crystal; space group; system; method; cell volume per atom [Å³ per atom]; experimental value
Tc₃Mn₄Os; Pm; -; DFT-r2SCAN; 13.8; -
PdC; P3; -; r²SCAN+rVV10; 11.9; -
Ta₅F₁₉; P3; spin-paired calculation; r²SCAN+U+rVV10; 18.0; -
Mg₃V₂O₅; C2/m; -; r²SCAN+U; 9.6; -
TlFeO₂; Ima2; -; r²SCAN+U; 16.2; -
BaAgZnO3; P4/nmm; -; DFT-r2SCAN; 16.9; -
Na₄AlNH₄; P3m1; -; r²SCAN+rVV10; 12.3; -
palladium(II) fluoride; P2₁/c; spin-paired calculation; r²SCAN+U; 14.5; PdF2 (P42/mnm): volume = 13.87 Å³/atom (diffraction)
V₈WGe; I4₁/a; -; DFT-r2SCAN; 13.6; -
Ni3RuSb3; Cmcm; -; r²SCAN+rVV10; 16.4; -
BNO₄; P2₁; -; r²SCAN+rVV10; 11.6; -
Sc₃NbFe₆Al₂; Cm; -; DFT-PBEsol; 13.8; -
Ti₈Cr₄InSn₃; P-43m; -; DFT-r2SCAN; 17.4; -
Y₃GaO₆; P-1; -; r²SCAN+U; 13.1; -
Ba3Cu2Ga; P63/mcm; -; DFT-r2SCAN; 37.8; -
SrCu₂O₂; I4₁/amd; -; r²SCAN+rVV10; 14.3; -
Nb₃Cr₂In; P-1; -; DFT-r2SCAN; 17.0; -
zirconium monoarsenide; Fm-3m; spin-paired calculation; r²SCAN+rVV10; 20.2; ZrAs (P63/mmc): volume = 20.16 Å³/atom (diffraction)
Y2CoSe2F4; P2/m; -; r²SCAN+rVV10; 15.9; -
Ru₂AgP₃; Pm; -; r²SCAN+rVV10; 14.8; -
Sr₃LaWN₅; P2₁/m; -; DFT-r2SCAN; 17.8; -
LaFe₅P₃; Cmcm; -; DFT-PBEsol; 13.1; -
ScIn₃Se₆; C2/m; -; r²SCAN+rVV10; 25.3; -
nickel disulfide; Pnnm; -; r²SCAN+rVV10; 15.4; NiS2 (Pa-3): volume = 15.33 Å³/atom (diffraction)
LiCuO₂; R-3m; -; r²SCAN+U; 8.5; -
Al₇C; R-3m; -; DFT-r2SCAN; 14.9; -
V7W2Ge; Cmmm; -; DFT-r2SCAN; 13.9; -
LuCuO₃; P2₁/c; -; r²SCAN+U; 11.9; -
Cs₂RbFe₂GaO₆; P2₁; -; DFT-r2SCAN; 17.8; -
o-lithium manganese(III) oxide; -; -; r²SCANh; 9.1; volume = 9.23 Å³/atom (diffraction)
In3O2; Cmme; -; DFT-r2SCAN; 22.4; -
Cr₂RuS₅; P-1; -; r²SCAN+rVV10; 16.9; -